{"compound": "LaAlGe", "space_group": "I41md", "method": "LDA", "formation energy [eV atom⁻¹]": -0.8}
{"compound": "MoP", "space_group": "P-6m2", "method": "r²SCAN+rVV10", "density of states within about 0.2 eV of the Fermi energy [states/eV per atom]": 0.376, "average vF [10⁵ m/s]": 6.367}
{"compound": "NbGe2", "space_group": "P3212", "system": "neutral Nb(Ge) defect, 27-atom simulation cell, Nb-rich chemical potentials", "method": "PBEsol", "defect formation energy [eV]": 0.9}
{"compound": "NiAs-type AlP", "space_group": "P63/mmc", "system": "-0.5% biaxial strain in the (0001) plane", "method": "PBEsol", "remark": "doubtful", "density of states within about 0.4 eV of the Fermi energy [states/eV per atom]": 0.170}
{"compound": "hexagonal diamond Sn", "space_group": "P63/mmc", "system": "(0001) surface, 11.6 Å film, hydrogen-capped", "method": "r²SCAN+D3(BJ)", "remark": "doubtful: it includes the strain energy of another functional's geometry", "surface formation energy with respect to the bulk and H2 molecules [J/m2]": 0.443}
{"compound": "TaWTe4", "space_group": "P-6m2", "method": "PBEsol", "density of states within about 0.4 eV of the Fermi energy [states/eV per atom]": 0.444}
{"compound": "SnS2(110) slab", "space_group": "I-42d", "system": "t_film = 11.7 Å", "method": "PET-MAD-S 1.6 (machine-learned potential)", "E_surf [J/m2]": 0.6}
{"compound": "PbSnTe2(010) slab", "space_group": "C2/m", "system": "t_film = 4.6 Å", "method": "MACE-MPA-0 (machine-learned potential)", "E_surf [J/m2]": 0.1}
{"compound": "Au3Bi(001) slab", "space_group": "Pmmn", "system": "t_film = 12.3 Å", "method": "PBE+D4", "remark": "doubtful", "density of states within about 0.2 eV of the Fermi energy [states/eV per atom]": 0.366}
{"compound": "1T-HfS2", "system": "free-standing 2D crystal, 1 monolayer", "method": "rVV10", "average electron effective mass [m_e]": 0.44}
{"compound": "Pb2HfTiO6", "space_group": "Amm2", "system": "neutral Hf-on-Pb antisite, 30-atom cell, from the pure elements", "method": "r2SCAN", "remark": "doubtful: it includes the strain energy of another functional's geometry", "defect formation energy [eV]": -1.9}
{"compound": "AlAs", "system": "slab cut parallel to the (10-10) plane, thickness of about 14 Å, with substitution of the outermost As by N", "method": "PBEsol", "calculated smallest valence-to-conduction band gap at the same k-point [eV]": 0.892}
{"compound": "ordered Mg0.75Cd0.25", "system": "slab cut parallel to the (10-11) plane, thickness of about 7 Å, with substitution of the outermost Cd by Hg", "method": "PBEsol", "average nearest-neighbor distance [Å]": 2.933, "thickness d from the bottommost to the topmost atom [Å]": 6.779, "distance from a substituted site to the nearest host atom in the film [Å]": 2.885}
{"compound": "Zn2HfSnO6", "space_group": "R3", "method": "SevenNet-0 (machine-learned potential)", "formation energy [eV atom⁻¹]": -2.1}
{"compound": "NaAgO(110) slab", "space_group": "F-43m", "system": "t_film = 5.9 Å", "method": "MACE-MPA-0 (machine-learned potential)", "E_surf [J/m2]": 0.3}
{"compound": "Sc2Ge2S5", "space_group": "P-3m1", "system": "free-standing 2D crystal, 1 monolayer", "method": "PET-OMat-S (machine-learned potential)", "remark": "doubtful: it includes the strain energy of another functional's geometry", "formation energy [eV atom⁻¹]": -1.1}
{"compound": "HfSi7C8", "space_group": "Pm", "system": "neutral Si vacancy (site 2 of 7), 32-atom cell", "method": "GFN1-xTB (tight binding)", "remark": "doubtful: the cell, or its vacuum, may be too small for this result", "calculated largest energy gap near the Fermi level [eV]": 1.138, "calculated HOMO-LUMO energy gap ΔEHL [eV]": 1.138}
{"compound": "BiSbTe3", "space_group": "Cm", "method": "PBE+D3(BJ)", "lattice parameter along the a axis [Å]": 20.23, "cell length b [Å]": 4.328, "unit-cell parameter c [Å]": 14.16, "ρ [g cm⁻³]": 7.275, "average nearest-neighbor distance [Å]": 3.053, "lattice parameter β (conventional cell) [deg]": 128.0}
{"compound": "ScCoTe", "space_group": "F-43m", "method": "PBEsol", "lattice parameter along the a axis [Å]": 5.969, "ρ [g cm⁻³]": 7.229, "average nearest-neighbor distance [Å]": 2.585, "shortest interatomic distance [Å]": 2.585}
{"compound": "ordered Cd0.25Hg0.75Te", "space_group": "P-43m", "method": "PET-MAD-S 1.6 (machine-learned potential)", "bulk modulus B [GPa]": 38}
{"compound": "ordered Ga0.25Al0.75N", "space_group": "P3m1", "system": "C(N) defect (site 1 of 4), 1 out of 16", "method": "PBE0", "calculated largest energy gap near the Fermi level [eV]": 3.451, "calculated HOMO-LUMO energy gap ΔEHL [eV]": 0.000, "net μ_spin per cell [Bohr magnetons]": 1, "maximum local spin moment [Bohr magnetons]": 0.351, "expt.": "Ga0.25Al0.75N (alloy, wurtzite, P63mc): band gap = 5.25 eV (film, 300 K, deep-UV photoluminescence)"}
{"compound": "ordered Ga0.8Al0.2P0.2As0.8", "space_group": "I-4m2", "method": "PBE+D3", "average electron effective mass [m_e]": 0.05}
{"compound": "MnS", "space_group": "R-3m", "method": "PBE", "maximum local spin moment [Bohr magnetons]": 4.058, "expt.": "MnS (α, Fm-3m): ordered moment = 5 μB (for Mn, 4.2 K)"}
{"compound": "SnCoO2", "space_group": "R-3m", "system": "In substituting for Sn, 1 in 7", "method": "r2SCAN", "remark": "doubtful: it includes the strain energy of another functional's geometry", "substitution energy [eV]": -0.6}